Calculated properties

[PET-OMat-S (machine-learned potential)] YTaO4 (P-4m2) (remark: without LO-TO splitting): highest Γ-point phonon frequency = 650 1/cm [measured: YTaO4 (C2/c): highest zone-centre phonon 825 cm⁻¹ (powder, Raman at room temperature)]